According to PBEsol, tungsten monophosphide (P-6m2) has a volume of 14.3 Å³/atom. In the lab, WP (Pnma) shows a volume of 14.39 Å³/atom (diffraction).
At the revPBE level, ScAlAs2 (R-3m) shows a density of states within about 0.4 eV of the Fermi level of 0.213 states/eV per atom.
According to revTPSS, a neutral Ta-site vacancy in TiTaNbC3 (I4mm) (30-atom simulation cell, with respect to the elemental phases) (remark: doubtful: it includes the strain energy of another functional's geometry) has a formation energy of 5.88 eV.
At the PBE level, a (11-20)-oriented surface of InGaAl2Sb4 (R3m) (6.6 Å thick film) (remark: doubtful: it includes the strain energy of another functional's geometry) shows a surface energy of 0.46 J/m2.
According to PBEsol, a neutral Si vacancy in Ge3Si3N8 (R3) (28-atom cell, from the pure elements) has a formation energy of 10.38 eV.
At the r2SCAN level, a (001)-oriented surface of Fe2CoNi (Cmcm) (4.0 Å thick film) (remark: doubtful: it includes the strain energy of another functional's geometry) shows a surface energy of 2.14 J/m2.
At the PET-MAD-S 1.6 (machine-learned potential) level, HfTi2N3 (I4/mmm) (remark: without LO-TO splitting) shows a highest zone-center phonon of 577 cm-1.
At the LDA level, Bi substituting for Te in Hg2STe (R3m) (1 in 7) shows a density of states within about 0.4 eV of the Fermi level of 0.180 states/eV per atom.
At the PBEsol level, a (11-20)-oriented surface of YNaOS (P3m1) (8.5 Å thick film) shows a surface energy of 0.43 J/m2.
According to SevenNet-0 (machine-learned potential), a Cl-on-O substitution (next to 4 Be) in Be3CuO4 (Amm2) (on 1 of 16 sublattice sites) has a substitution energy of 1.46 eV.
At the MACE-MPA-0 (machine-learned potential) level, ZrTi3N4 (C2/m) shows a formation energy of -1.73 eV/atom.
At the PBEsol level, neutral Co on the Zn site (site 1 of 3) in gamma-Co2Zn11 (in the zinc-rich limit, using a cell of 26 atoms) shows a formation energy of 0.82 eV.
According to PBE+D3(BJ), Bi2OS2 (P4/nmm) has a lattice constant a of 3.948 Å, a lattice constant c of 13.84 Å, a density of 7.670 g/cm³, a mean distance to the nearest neighbour of 2.508 Å and a mean spacing of the layers of 13.84 Å. In the lab, it shows a = 3.961, c = 13.802 Å (tetragonal layered, CeOBiS2 type, 300 K, synchrotron powder XRD).
According to PBE, MgZnScAl3O8 (R3m) has a theoretical band gap of 4.03 eV.
At the PBEsol+D3 level, a neutral Al-site vacancy in wurtzite aluminium nitride (-0.5% biaxial strain in the (0001) plane, 36-atom supercell) shows a net spin moment of the cell of 3 μB and a largest spin moment on one atom of 0.615 μB.
At the r2SCAN level, the (11-20) surface of ZrNb3C2N2 (P3m1) (6.1 Å film) shows a density of states within about 0.2 eV of the Fermi level of 0.450 states/eV per atom.
According to HSE06, the (10-10) surface of CdZnS2 (P63mc) (6.9 Å film) has an ionization potential of 6.41 eV.
At the PBE level, Si2GeSn (P-6m2) (remark: doubtful) shows a density of states within about 0.4 eV of the Fermi level of 0.119 states/eV per atom.
According to r²SCAN+D3(BJ)-ATM, neutral Sn on the Cu site in NiAs-type SnCu (P63/mmc) (32-atom supercell) has a density of states within about 0.4 eV of the Fermi level of 0.349 states/eV per atom.
According to HSE06@PBE, a (100)-oriented surface of GeSi4 (C2/m) (H-capped slab of thickness 16.9 Å) has an ionization potential of 5.00 eV.
According to PET-OMAD-S+D3(BJ) (machine-learned potential), Cd5HgS3Se3 (Pm) has a volume of 25.7 Å³/atom.
At the PET-OMat-S (machine-learned potential) level, Zr4Ni3PdSn4 (P-43m) shows a volume of 19.9 Å³/atom.
According to PBEsol, In4Ga2Al2Sb3As5 (Amm2) has a density of 5.226 g/cm³, a mean distance to the nearest neighbour of 2.560 Å, a lattice constant a of 8.511 Å, a lattice constant b of 8.580 Å, a lattice constant c of 12.12 Å and a mean distance from Sb to its 4 nearest neighbours of 2.703 Å.
According to SevenNet-0 (machine-learned potential), an Ag-on-Pd substitution in hexagonal palladium monotelluride (on 1 of 16 sublattice sites) has a substitution energy of 0.73 eV.